First-principles data

[GGA-PBEsol] YLuO3 [R3c], -0.75% uniaxial strain along [11-20]: unit cell dimension a = 5.685 Å, cell length c = 14.86 Å, density = 7.510 g/cm3, average nearest-neighbor distance ⟨dNN⟩ = 2.178 Å, minimum first-shell distance around Lu = 2.166 Å, distance from Lu to its farthest first-shell neighbor = 2.292 Å
[GGA-PBEsol] gamma-LiAlO₂, biaxially strained by -1.6% in the (001) plane: unit cell dimension a = 5.091 Å, cell length c = 6.354 Å, density = 2.659 g/cm3, average nearest-neighbor distance ⟨dNN⟩ = 1.803 Å, minimum first-shell distance around Li = 1.937 Å, distance from Li to its farthest first-shell neighbor = 2.028 Å; vs experimental value: unstrained LiAlO2 (P41212): a = 5.159, c = 6.27 Å (345 K, diffraction); unstrained LiAlO2 (γ, P41212): density 2.605 g/cm³
[GGA-PBEsol] MnFe [P4/mmm, no. 123] (remark: doubtful): unit cell dimension a = 2.422 Å, cell length c = 3.434 Å, density = 9.131 g/cm3, average nearest-neighbor distance ⟨dNN⟩ = 2.422 Å
[GGA-PBEsol] IrPt₂NiSi₄ [Pm, no. 6], biaxially strained by -4.5% in the (001) plane: unit cell dimension a = 5.139 Å, unit-cell parameter b = 3.348 Å, cell length c = 6.200 Å, density = 11.73 g/cm3, average nearest-neighbor distance ⟨dNN⟩ = 2.354 Å, minimum first-shell distance around Ni = 2.335 Å
[GGA-PBEsol] Hf3TiO8 [I-42m], at 12 GPa: unit cell dimension a = 4.926 Å, cell length c = 10.09 Å, density = 9.644 g/cm3, average nearest-neighbor distance ⟨dNN⟩ = 1.958 Å, minimum first-shell distance around O = 1.845 Å, distance from O to its farthest first-shell neighbor = 2.132 Å
[GGA-PBE] HfSe₂ [P2₁/c, no. 14]: unit cell dimension a = 6.423 Å, unit-cell parameter b = 6.694 Å, cell length c = 6.696 Å, density = 7.858 g/cm3, average nearest-neighbor distance ⟨dNN⟩ = 2.669 Å, angle between the a and c axes of the conventional cell = 99.00 °; vs experimental value: HfSe2 (P-3m1): density 7.46 g/cm³
[rVV10] orthorhombic SnSe [Pnma, no. 62]: unit cell dimension a = 11.92 Å, unit-cell parameter b = 4.258 Å, cell length c = 4.547 Å, density = 5.689 g/cm3, average nearest-neighbor distance ⟨dNN⟩ = 2.813 Å, minimum first-shell distance around Sn = 2.813 Å; vs experimental value: a = 11.48 Å (orthorhombic Pnma, Pnma setting, powder X-ray diffraction, on the paper's own axes), density 6.18 g/cm³ (theoretical (fully dense) density)
[GGA-PBEsol] Bi₄NO₄Br [C2/m, no. 12], -3% [010] uniaxial strain: unit cell dimension a = 11.92 Å, unit-cell parameter b = 3.488 Å, cell length c = 8.635 Å, density = 9.334 g/cm3, average nearest-neighbor distance ⟨dNN⟩ = 2.299 Å, minimum first-shell distance around O = 2.176 Å
[GGA-PBEsol] orthorhombic W₂C, -0.8% [001] uniaxial strain: unit cell dimension a = 4.727 Å, unit-cell parameter b = 6.053 Å, cell length c = 5.142 Å, density = 17.14 g/cm3, average nearest-neighbor distance ⟨dNN⟩ = 2.089 Å, minimum first-shell distance around C = 2.089 Å; vs experimental value: W2C (Pbcn): a = 4.719, b = 6.017, c = 5.181 Å (single crystal, single-crystal X-ray diffraction, on the paper's own axes); unstrained W2C (hexagonal): density 17.15 g/cm³ (X-ray)
[GGA-PBEsol] Ga₃Al₅N₈ [Cm, no. 8], biaxially strained by -1% in the (001) plane: unit cell dimension a = 20.78 Å, unit-cell parameter b = 3.107 Å, cell length c = 5.460 Å, density = 4.442 g/cm3, average nearest-neighbor distance ⟨dNN⟩ = 1.893 Å, minimum first-shell distance around Al = 1.881 Å
[GGA-PBE] KSn3P3 [Pnma], -3.6% uniaxial strain along [010]: unit cell dimension a = 10.62 Å, unit-cell parameter b = 3.862 Å, cell length c = 19.97 Å, density = 3.957 g/cm3, average nearest-neighbor distance ⟨dNN⟩ = 2.669 Å, minimum first-shell distance around K = 3.315 Å
[GGA-PBE] Cu₆SnSb [Pmm2, no. 25]: unit cell dimension a = 4.325 Å, unit-cell parameter b = 5.569 Å, cell length c = 4.926 Å, density = 8.701 g/cm3, average nearest-neighbor distance ⟨dNN⟩ = 2.645 Å
[GGA-PBEsol] wurtzite InN [P63mc]: unit cell dimension a = 3.531 Å, cell length c = 5.703 Å, density = 6.947 g/cm3, average nearest-neighbor distance ⟨dNN⟩ = 2.152 Å, minimum first-shell distance around N = 2.152 Å, distance from N to its farthest first-shell neighbor = 2.161 Å; vs experimental value: a = 3.533, c = 5.692 Å, density 6.89 g/cm³ (hexagonal)
[GGA-PBE] B2 MnZn [Pm3̄m, no. 221]: unit cell dimension a = 3.025 Å, density = 7.215 g/cm3, average nearest-neighbor distance ⟨dNN⟩ = 2.620 Å, minimum first-shell distance around Zn = 2.620 Å, distance from Zn to its farthest first-shell neighbor = 2.620 Å; vs experimental value: a = 3.07 Å (diffraction)
[LDA] Fe₃C [Pnma, no. 62]: unit cell dimension a = 4.857 Å, cell length c = 4.327 Å, density = 8.632 g/cm3, average nearest-neighbor distance ⟨dNN⟩ = 1.919 Å; vs experimental value: a = 5.084, b = 6.74, c = 4.514 Å (100 K, diffraction, on the paper's own axes), density 7.69 g/cm³ (X-ray)
[GGA-PBE] CrTiHfN3 [P3m1], -2% biaxial strain in the (0001) plane: unit cell dimension a = 3.031 Å, cell length c = 7.400 Å, density = 9.036 g/cm3, average nearest-neighbor distance ⟨dNN⟩ = 2.118 Å, minimum first-shell distance around Ti = 2.131 Å, distance from Ti to its farthest first-shell neighbor = 2.143 Å
[GGA-PBEsol] SiGe [Pmma, no. 51], biaxially strained by +1.2% in the (100) plane: unit cell dimension a = 3.904 Å, unit-cell parameter b = 3.982 Å, cell length c = 5.618 Å, density = 3.829 g/cm3, average nearest-neighbor distance ⟨dNN⟩ = 2.402 Å, minimum first-shell distance around Ge = 2.429 Å
[r²SCAN] Ta2W2CN [P2/m], +0.75% uniaxial strain along [100]: unit cell dimension a = 4.802 Å, unit-cell parameter b = 3.059 Å, cell length c = 5.310 Å, density = 16.09 g/cm3, average nearest-neighbor distance ⟨dNN⟩ = 2.138 Å, minimum first-shell distance around Ta = 2.148 Å
[GGA-PBE] La₂CoAlO₆ [P4/mmm, no. 123]: unit cell dimension a = 3.819 Å, cell length c = 7.634 Å, density = 6.856 g/cm3, average nearest-neighbor distance ⟨dNN⟩ = 2.062 Å
[r²SCAN] Hf₃Nb₅C₂N₆ [Amm2, no. 38], biaxially strained by +2% in the (001) plane: unit cell dimension a = 4.513 Å, unit-cell parameter b = 6.545 Å, cell length c = 12.48 Å, density = 9.982 g/cm3, average nearest-neighbor distance ⟨dNN⟩ = 2.207 Å, minimum first-shell distance around N = 2.186 Å
[PBE+D3(BJ)] Al₃B₅N₈ [P3m1, no. 156]: unit cell dimension a = 2.619 Å, cell length c = 26.22 Å, density = 2.635 g/cm3, average nearest-neighbor distance ⟨dNN⟩ = 1.634 Å, minimum first-shell distance around N = 1.512 Å, distance from N to its farthest first-shell neighbor = 2.017 Å
[GGA-PBE] SrPbTi₂O₆ [P4/mmm, no. 123], biaxially strained by -1.2% in the (001) plane: unit cell dimension a = 3.903 Å, cell length c = 7.982 Å, density = 6.645 g/cm3, average nearest-neighbor distance ⟨dNN⟩ = 2.122 Å, minimum first-shell distance around Ti = 1.952 Å, distance from Ti to its farthest first-shell neighbor = 2.014 Å
[GGA-PBEsol] TaNiAl₂ [I4/mmm, no. 139], under 4.5 GPa pressure: unit cell dimension a = 3.818 Å, cell length c = 7.707 Å, density = 8.678 g/cm3, average nearest-neighbor distance ⟨dNN⟩ = 2.700 Å
[GGA-PBE] RuIrSi₄ [P4/mmm, no. 123], biaxially strained by -1% in the (110) plane: unit cell dimension a = 3.916 Å, cell length c = 6.024 Å, density = 7.293 g/cm3, average nearest-neighbor distance ⟨dNN⟩ = 2.464 Å, minimum first-shell distance around Ru = 2.460 Å, distance from Ru to its farthest first-shell neighbor = 2.460 Å
[LDA] CdSb [Pbca, no. 61]: unit cell dimension a = 6.389 Å, unit-cell parameter b = 8.155 Å, cell length c = 8.471 Å, density = 7.048 g/cm3, average nearest-neighbor distance ⟨dNN⟩ = 2.774 Å; vs experimental value: a = 6.47 Å (300 K, on the paper's own axes), density 6.92 g/cm³ (orthorhombic)
[PBE+U] Cs₂BaV₄O₁₂ [P4/mmm, no. 123]: unit cell dimension a = 8.233 Å, cell length c = 5.791 Å
[GGA-PBEsol] Mg2Cd2HgS5 [R3m], -0.75% uniaxial strain along [0001]: unit cell dimension a = 4.097 Å, cell length c = 49.44 Å, density = 4.397 g/cm3, average nearest-neighbor distance ⟨dNN⟩ = 2.482 Å, minimum first-shell distance around S = 2.438 Å, distance from S to its farthest first-shell neighbor = 2.538 Å
[GGA-PBE] TaNbN₂ [C2, no. 5], biaxially strained by +1% in the (010) plane: unit cell dimension a = 10.89 Å, unit-cell parameter b = 5.201 Å, cell length c = 5.894 Å, density = 10.71 g/cm3, average nearest-neighbor distance ⟨dNN⟩ = 2.094 Å, minimum first-shell distance around Ta = 2.041 Å
[GGA-PBEsol] AgSbS2 [Pmmm]: unit cell dimension a = 3.508 Å, unit-cell parameter b = 3.754 Å, cell length c = 7.206 Å, density = 5.139 g/cm3, average nearest-neighbor distance ⟨dNN⟩ = 2.494 Å, minimum first-shell distance around Sb = 2.687 Å; vs experimental value: AgSbS2 (miargyrite, C2/c): density 5.29 g/cm³ (calculated from X-ray cell)
[GGA-PBE] BaZrAu₄Al₄ [P4mm, no. 99]: unit cell dimension a = 4.409 Å, cell length c = 10.67 Å, density = 9.004 g/cm3, average nearest-neighbor distance ⟨dNN⟩ = 2.693 Å
[r²SCAN] CdZnSeTe [R3m, no. 160]: unit cell dimension a = 4.333 Å, cell length c = 21.18 Å, density = 5.560 g/cm3, average nearest-neighbor distance ⟨dNN⟩ = 2.553 Å
[r²SCAN] Nb2MoRu9 [P4/mmm], at 6 GPa: unit cell dimension a = 3.832 Å, cell length c = 11.53 Å, density = 11.68 g/cm3, average nearest-neighbor distance ⟨dNN⟩ = 2.692 Å, minimum first-shell distance around Ru = 2.677 Å, distance from Ru to its farthest first-shell neighbor = 2.760 Å